Computed values

LDA run on ThOHI in R-3m, No. 166 finished: calculated smallest direct gap = 2.947 eV
HSE06 run on CaHfSiO5 in C2/c, No. 15 finished: calculated smallest direct gap = 6.786 eV
HSE06 run on ScGaIn2S6 in Pm, No. 6 finished: calculated smallest direct gap = 2.396 eV
r²SCAN+D3(BJ) run on Cs2Na2SeTe in P4mm, No. 99 finished: calculated smallest direct gap = 2.732 eV
HSE06 run on Cd5HgZn2Se8 in P3m1, No. 156 finished: calculated smallest direct gap = 1.133 eV
TM run on Sr2AgAs in R-3m, No. 166, in the Sr2AgP lattice finished: calculated smallest direct gap = 0.335 eV
HSE06 run on RbNaH2Cl4 in I422 finished: calculated smallest direct gap = 6.155 eV
HSE06 run on TaRu2In in Fm-3m, No. 225, in the TaRu2Al lattice (remark: doubtful) finished: calculated smallest direct gap = 0.471 eV
AM05 run on LiAgAl2Se4 in I-42m finished: calculated smallest direct gap = 1.591 eV
HSE06 run on Ba2ZnO2I2 in C2/m, on the lattice of Sr2ZnO2I2 finished: calculated smallest direct gap = 4.887 eV
HSE06 run on Li4CuNBrCl in Imm2, No. 44, under biaxial strain of -0.5% in the (010) plane finished: calculated smallest direct gap = 2.383 eV
r²SCAN+D3(BJ) run on AlSiS in R-3m, No. 166, 4 GPa finished: calculated smallest direct gap = 2.151 eV
DD-r²SCANH run on RbK2TeH in P4/mmm, No. 123 finished: calculated smallest direct gap = 4.688 eV
r²SCAN run on La4Se5S in P-1, No. 2 finished: calculated smallest direct gap = 2.138 eV
HSE06 run on Sr3GeO5 in P-43m, at 20 GPa finished: calculated smallest direct gap = 4.250 eV
r²SCAN run on wurtzite BeO in P63mc, -1.5% biaxial strain in the (11-20) plane finished: calculated smallest direct gap = 8.730 eV [experiment: unstrained BeO (wurtzite, P63mc): band gap = 10.5 eV (approximate value)]
PBEsol run on γ-Si3N4 in Fd-3m finished: calculated smallest direct gap = 3.325 eV [experiment: band gap = 5.05 eV (γ, spinel)]
MS0 run on Cu2SiS3 in Imm2, No. 44, -2.25% biaxial strain in (010), no Poisson relaxation finished: calculated smallest direct gap = 0.693 eV [experiment: unstrained Cu2SiS3 (Cc): band gap = 2.56 eV (powder)]
HISS run on Cu2CdHfSe2Te2 in Fmm2, No. 42, +1% biaxial strain in (001), no Poisson relaxation finished: calculated smallest direct gap = 2.049 eV
PBEsol0 run on tin monocarbide in P3m1, No. 156, under biaxial strain of +1.6% in the (0001) plane finished: calculated smallest direct gap = 2.034 eV
revM06 run on InGa2Sb3 in Cmc21 finished: calculated smallest direct gap = 1.634 eV
M08-HX run on ScGaAl2N4 in P4mm, No. 99, 6 GPa finished: calculated smallest direct gap = 4.657 eV
r²SCAN run on MgZn2O3 in I4/mmm, No. 139, 6 GPa finished: calculated smallest direct gap = 3.710 eV [experiment: MgZn2O3 (alloy, P63mc): band gap = 3.99 eV (film, optical transmission)]
LDA run on B2NP in Pmc2_1, No. 26, under biaxial strain of +2.4% in the (001) plane finished: calculated smallest direct gap = 0.855 eV
HSE06 run on beta-hafnium molybdate in C2/c, No. 15, under biaxial strain of +1% in the (001) plane finished: calculated smallest direct gap = 4.450 eV
r²SCAN run on Tl3TeBr in C2/m, No. 12 finished: calculated smallest direct gap = 1.074 eV
LDA run on zinc-blende beryllium selenide, [001], [110] shear strain component = +1.5% finished: calculated smallest direct gap = 3.996 eV [experiment: unstrained BeSe (zincblende, F-43m): smallest direct gap = 5.5 eV (direct gap at zone centre)]
r²SCAN run on Sr2ScO3Cl in P4/nmm, No. 129 finished: calculated smallest direct gap = 4.878 eV
PBEsol run on CuAu-ordered GaAlN2 in P-4m2, No. 115, 12 GPa finished: calculated smallest direct gap = 3.205 eV
CAM-B3LYP run on ZnSnP2 in P-4m2, +0.8% biaxial strain in the (001) plane finished: calculated smallest direct gap = 3.711 eV [experiment: unstrained ZnSnP2 (chalcopyrite, I-42d): band gap = 1.66 eV (at Γ)]
PBEsol run on InAl4AsSb4 in R3m finished: calculated smallest direct gap = 0.431 eV
MVS run on 2H-MoTe2 in P63/mmc, +4.5% shear strain between [1-100] and [0001] finished: calculated smallest direct gap = 1.108 eV [experiment: unstrained MoTe2 (P63/mmc): smallest direct gap = 1.03 eV (room-temperature photoluminescence)]